Computed values

| Crystal | Symmetry | Theory | Average volume per atom [Å^3/atom] | experiment |
|---|---|---|---|---|
| clinopyroxene MgGeO3 | C2/c | HSE06 | 10.9 | volume = 10.88 Å³/atom (293 K, diffraction) |
| scandium niobium silicide Sc2NbSi2 | P4/mbm | r2SCAN | 18.1 | - |
| cesium scandium telluride CsSc3Te4 | R-3m | r2SCAN | 30.5 | - |
| intermetallic LiHf4Zn2Al17 | Cmmm | r2SCAN | 16.4 | - |
| Li2InBS3 | Pnma | r²SCAN+rVV10 | 19.0 | - |
| Na4CuSc2In3ZrS12 | P2_1/m | r²SCAN+rVV10 | 20.4 | - |
| barium bismuth oxide Ba6Bi3O | Cmc2_1 | r²SCAN+rVV10 | 45.4 | - |
| nickel silicide Ni3Si | I-4 | r2SCAN | 10.9 | - |
| strontium titanium oxide Sr4TiO6 | I4/mmm | r2SCAN | 15.1 | - |
| lanthanum zinc oxide La2Zn2O5 | Ima2 | r2SCAN | 13.8 | - |
| Sn3GeSe4 | Pmc21 | r²SCAN+rVV10 | 26.4 | - |
| (CH4)(S8) | Imm2 | r²SCAN+rVV10 | 20.5 | - |
| nickel rhodium arsenide NiRhAs | P4/nmm | r2SCAN | 13.1 | volume = 13.05 Å³/atom (diffraction) |
| Sc3ZrNbSnB8Bi | P3m1 | r2SCAN | 12.9 | - |
| 4Hb-TaS2 | P6_3/mmc | optB86b-vdW | 19.0 | TaS2 (Fmm2): volume = 35.06 Å³/atom (diffraction) |
| molybdenum gallium germanide MoGaGe2 | I4/mmm | r²SCAN+rVV10 | 16.4 | - |
| copper technetium oxide CuTcO4 | R-3 | r²SCAN+U+rVV10 | 16.2 | - |
| silver tantalum oxide Ag2Ta4O11 | R-3c | r²SCANh | 12.0 | - |
| PdTiF8 | C2 | r²SCAN+rVV10 | 12.1 | - |
| TaW2Mo5Ge4Si12 | P4/mmm | r2SCAN | 13.9 | - |
| sodium vanadium chloride Na2VCl6 | R-3 | r²SCAN+rVV10 | 23.2 | - |
| Ac2O3 | P-3m1 | r2SCAN | 18.4 | volume = 18.16 Å³/atom (diffraction) |
| ScZrW2MoC5 | Pm | r2SCAN | 11.1 | - |
| Th2Ge2SiTe | Ama2 | r2SCAN | 25.3 | - |